First-principles data

optB88-vdW predicts that Mg4VO5 (I4/m) (remark: not the ground state) has a highest spin moment of any atom of 2.622 μB.

DFT-r2SCAN gives a neutral V_Lu center (next to 6 Se) in ordered LuSe₀.₇₅S₀.₂₅ (Pm3̄m, No. 221) (32 atoms/cell) an average outward displacement of the defect's nearest neighbors of -0.061 Å and a maximum host-atom displacement of 0.061 Å.

DFT-HSE06 predicts that a (101̄0)-oriented surface of Pb₂K₂Ge₂O₇ (P3̄, No. 147) (t_film = 10.0 Å) has a surface energy per unit area of 0.60 J m-2.

HSE12s gives a W_V center in ordered TiVGe₀.₅Si₀.₅ (P4mm, No. 99) (substituted fraction x = 1/8) a DOS near E_F (about ±0.4 eV) of 0.415 states/eV per atom.

r2SCAN+D3(BJ)-ATM gives a (100)-oriented surface of AlIn₂Sc₅ (I4/mmm, No. 139) (t_film = 6.7 Å) a surface energy per unit area of 1.31 J m-2.

DFT-r2SCAN predicts that Zn₂Cu₂Au₂Pd (C2/m, No. 12) has a lattice constant a of 8.537 Å, a lattice parameter b of 3.723 Å and a c-axis lattice parameter of 6.400 Å.

DFT-PBEsol gives TiZrSi (P31m, No. 157) a DOS near E_F (about ±0.4 eV) of 0.790 states/eV per atom.

MACE-MPA-0 (machine-learned potential) gives GaCo₂Ta (Fm3̄m, No. 225) a volume per atom of 13.0 Å³/atom. Measurements on it find a volume of 12.99 Å³/atom (diffraction).